Computed values

orthorhombic As1 Ga1 In2 P2 in Imm2 by MACE-MPA-0 (machine-learned potential) → V/N 26 A^3/atom
fluorite SiO2 by non-SCC DFTB (tight binding) → relative total energy (Pna21 phase taken as zero) 1594 meV/atom
orthorhombic Al1 N2 W1 in Pmm2 by RPBE → V/N 10 A^3/atom
L10 NiFe in P4/mmm, -0.5% biaxial strain in the (001) plane by r²SCAN → V/N 11 A^3/atom; vs measured: unstrained NiFe (P4/mmm): volume 11.49 Å³/atom (diffraction)
cubic CsPbBr3 by revPBE → computed band gap E_g 1.9 eV
MnP-type PdSn, +2% biaxial strain in the (100) plane by GGA-PBEsol → mean density of states in a window of roughly ±0.2 eV centred on E_F 0.261 states/eV per atom, average of the two in-plane principal stresses (tension taken as positive) 1.870 GPa
SnPb2SeTe2 in Imm2 by HSE06@PBE → computed band gap E_g 1.0 eV
monoclinic O8 Ti3 V1 in Cm, -1.5% biaxial strain in the (001) plane by GGA-PBE → cell length a 12.10 angstrom, unit-cell parameter b 3.706 angstrom, unit-cell parameter c 6.678 angstrom, calculated density 3.736 g cm⁻³, avg. NN distance r_NN 1.836 angstrom, minimum distance from V to its nearest neighbors 1.664 angstrom
tetragonal Ca1 Hf3 O9 Sr2 in P4/mmm, at 4.5 GPa by GGA-PBEsol → cell length a 4.052 angstrom, unit-cell parameter c 12.15 angstrom, calculated density 7.445 g cm⁻³, avg. NN distance r_NN 2.189 angstrom, ⟨d⟩ from the Hf site to its 6 NNs 2.026 angstrom
hexagonal diamond Si in P63/mmc by Stillinger-Weber (force field) → V/N 20 A^3/atom; vs measured: Si (Fd-3m): volume 20.02 Å³/atom (298 K, diffraction)
V2WMoS8 in P-6m2, +1.5% biaxial strain in the (0001) plane, other dimensions held by DFT-LDA (remark: doubtful) → energy difference ΔE with respect to the unstrained lattice 6.800 meV/atom, average of the two in-plane principal stresses (tension taken as positive) 4.222 GPa
monoclinic Al1 As6 Ga4 In1 in Cm, +3.6% biaxial strain in the (001) plane by PBE0@PBE (remark: doubtful: a single step from semilocal orbitals may not be sound here) → computed band gap E_g 0.6 eV
Mo1 S3, free-standing 2D crystal, -0.75% uniaxial strain along a shortest lattice vector by HSE (remark: doubtful: the cells may differ in a second way, such as a distortion that only some of them made, so their differences needn't come from the stated change) → computed band gap E_g 2.0 eV
tetragonal Ca2 Ga1 O6 Sb1 in P4/mmm by GGA-PBE → formation energy -2.1 eV/atom
tetragonal Fe4 Pt1 in I4/mmm by GGA-PBEsol → formation energy 0.0 eV/atom
Pt in Fm-3m, -1% biaxial strain in the (001) plane by GGA-PBEsol → mean density of states in a window of roughly ±0.2 eV centred on E_F 1.867 states/eV per atom, mean magnitude of the group velocity on the Fermi surface 4.080 10⁵ m/s
rutile-type ZrO2 in P42/mnm by GGA-PBE → bulk modulus B 198 GPa; vs measured: ZrO2 (P21/c): bulk modulus 187 GPa (single crystal, average of single-crystal elastic constants from Brillouin scattering)
orthorhombic Ag2 Ga2 Se3 Te1 in Fmm2 by MACE-MPA-0 (machine-learned potential) (remark: without LO-TO splitting) → top zone-centre optical mode 217 1/cm
S1 Se1 Sn1, free-standing 2D crystal by rev-vdW-DF2 (remark: doubtful) → ionization potential (IP) 6.2 eV
rhombohedral Bi1 K2 O6 Sb1 in R3, -4.5% biaxial strain in the (10-10) plane by MACE-MPA-0 (machine-learned potential) → V/N 16 A^3/atom
beta-MnO2 by r²SCAN → V/N 9 A^3/atom; vs measured: volume 9.21 Å³/atom (diffraction)
orthorhombic Co1 Cu3 in Cmmm by AM05 → mean density of states in a window of roughly ±0.2 eV centred on E_F 0.701 states/eV per atom, DOS spin polarization near E_F -52.32 %, maximum site-projected spin moment 1.451 Bohr magnetons
tetragonal Cu2 Se2 Tl1 in I4/mmm, +1.2% biaxial strain in the (100) plane by GGA-PBEsol → unit-cell parameter c 14.30 angstrom, calculated density 7.933 g cm⁻³, avg. NN distance r_NN 2.622 angstrom, minimum distance from Tl to its nearest neighbors 3.361 angstrom, largest Tl–ligand distance in the first coordination shell 3.361 angstrom, (100) out-of-plane strain -0.982 %; vs measured: unstrained Cu2 Se2 Tl1 (I4/mmm): c = 14.03 Å (single crystal, single-crystal X-ray diffraction)
WMoN2 in Pmma by PET-OMat-S (machine-learned potential) → V/N 10 A^3/atom
rhombohedral Cu1 Ta1 in R-3m, +1.5% biaxial strain in the (0001) plane by WC → mean density of states in a window of roughly ±0.2 eV centred on E_F 0.763 states/eV per atom, mean magnitude of the group velocity on the Fermi surface 5.176 10⁵ m/s
hexagonal Cu3 P1 Sb1 in P-6m2, at 5 GPa by GGA-PBEsol → volume change -5.029 %
CuAl2 in I4/mmm by GGA-PBEsol → stiffness matrix element C13 64.10 GPa, stiffness matrix element C33 173.2 GPa, stiffness matrix element C44 3.55 GPa, polycrystalline Poisson's ratio ν (Hill average) 0.408; vs measured: CuAl2 (I4/mcm): Poisson's ratio 0.34
orthorhombic Hf1 Si8 Ti3 W3 Zr1 in Pmm2, +1.2% biaxial strain in the (001) plane by GGA-PBE → V/N 16 A^3/atom
orthorhombic Ge1 Si3 in Pmn21, -1.5% biaxial strain in the (010) plane by GGA-PBEsol → cell length a 3.824 angstrom, unit-cell parameter b 7.822 angstrom, unit-cell parameter c 5.400 angstrom, calculated density 3.226 g cm⁻³, avg. NN distance r_NN 2.345 angstrom, minimum distance from Ge to its nearest neighbors 2.365 angstrom
Ga1 Sb1 Se1 Te2, free-standing 2D crystal by DFT-LDA (remark: doubtful: the gap is so narrow that the bands may be crossed or inverted) → computed band gap E_g 0.0 eV
orthorhombic Mo1 Nb1 Si4 Ti1 V1 in Pmm2, +2.4% biaxial strain in the (010) plane by GGA-PBEsol → largest Si–ligand distance in the first coordination shell 3.159 angstrom, (010) out-of-plane strain -2.304 %
monoclinic Hf1 Ir1 P1 Zr1 in Pm by GGA-PBEsol → mean density of states in a window of roughly ±0.2 eV centred on E_F 0.653 states/eV per atom